Calculated properties

1. D022 VNi₃: GGA-PBE cell length a 3.530 Å, c-axis length 7.211 Å [expt.: a = 3.542, c = 7.173 Å (D022)]
2. SrFe₂As₂ in I4/mmm: HSEsol cell length a 3.948 Å, c-axis length 12.780 Å [expt.: a = 3.929, c = 12.317 Å]
3. GdPt in Pnma: GGA-PBE cell length a 7.155 Å, b 4.547 Å, c-axis length 5.640 Å [expt.: a = 7.164, b = 4.458, c = 5.574 Å (diffraction, on the paper's own axes)]
4. skutterudite PrRu₄P₁₂: revTPSS volume 15 A^3/atom
5. Mo: MS2 volume 16 A^3/atom [expt.: volume 15.59 Å³/atom (diffraction)]
6. Y₃Fe₅O₁₂ garnet: GGA-PBE net spin moment 0.2 μB per atom [expt.: saturation moment per atom 0.251 μB (garnet, 0 K)]
7. CdMoTeO₆ in P4̄2₁m: vdW-DF2 calculated Eg 3.0 eV [expt.: band gap 3.59 eV (tetragonal)]
8. 1T-ZrS2 in P-3m1: r2SCAN0 (remark: of the electrons alone, at long wavelengths) optical refractive index 2.51, birefringence magnitude 0.738 [expt.: refractive index 1.74 (along c)]
9. stannite Cu₂ZnSnSe₄, r2SCAN-optimized structure: HSE06 calculated Eg 0.6 eV [expt.: Cu2ZnSnSe4 (I-4): band gap 1.0 eV (direct)]
10. C15 Laves phase TaV₂: HSE06 spin magnetic moment of Ta 0.01 Bohr magnetons, spin magnetic moment of V 0.14 Bohr magnetons
11. ottemannite Sn₂S₃: revPBE+D3 E_f -0.5 eV per atom [expt.: formation enthalpy -263.6 kJ/mol (orthorhombic, 298 K)]
12. CrF3 in R-3c: vdW-DF2 (remark: in its own antiferromagnetic order) net spin moment 0.0 μB per atom
13. huntite-type GdFe₃(BO₃)₄: r2SCAN+D4 stiffness matrix element C33 215 GPa, stiffness matrix element C44 48.8 GPa, stiffness matrix element C66 71.7 GPa
14. layered LiCoO₂: PBE+U (remark: without LO-TO splitting) top zone-centre optical mode 580 cm-1 [expt.: highest zone-centre phonon 594 cm⁻¹ (powder, Raman mapping)]
15. chalcopyrite CuInSe2 in I-42d: RPBE K0 46 GPa [expt.: bulk modulus 48 GPa (chalcopyrite)]
16. rock-salt CoO in Fm-3m: r²SCAN (remark: in its own antiferromagnetic order) net spin moment 0.0 μB per atom
17. CdI2-type PdTe₂: MS2 cell length a 4.038 Å, c-axis length 5.045 Å [expt.: a = 4.037, c = 5.132 Å (merenskyite)]
18. ZrAu₂ in I4/mmm: vdW-DF3-opt2 volume 19 A^3/atom
19. KInS2 in C2/c: HSE06+D3 calculated Eg 3.3 eV
20. IrO₂ in P4₂/mnm: GGA-PBEsol volume 11 A^3/atom [expt.: volume 10.68 Å³/atom (diffraction)]
21. rock-salt RbBr in Fm-3m: vdW-DF-cx P-wave velocity 2.55 km s⁻¹, transverse acoustic velocity 1.41 km s⁻¹, Debye temperature 128 K [expt.: longitudinal speed of sound 2.59 km/s (at 298 K), transverse speed of sound 1.387 km/s (rock salt, single crystal, 295 K, Hill average of single-crystal constants, ultrasonic pulse), Debye temperature 131 K (calorimetric, limit T to 0 K)]
22. AlI₃ in P2₁/c: PBE0 E_f -0.8 eV per atom [expt.: formation enthalpy -313.8 kJ/mol (298.15 K, evaluated thermochemical table)]
23. Rb3Ti3O(PO4)3(P2O7) in Pca21: rVV10 E_f -2.6 eV per atom
24. Ba₂SmInSe₅ in Cmc2₁: rev-vdW-DF2 volume 30 A^3/atom [expt.: volume 29.67 Å³/atom (153 K, diffraction)]